{"formula": "hexagonal KSnSb", "sg": "No. 186", "xc": "TPSS", "average volume per atom [A^3/atom]": 37.5, "measured": "volume 35.89 Å³/atom (diffraction)"}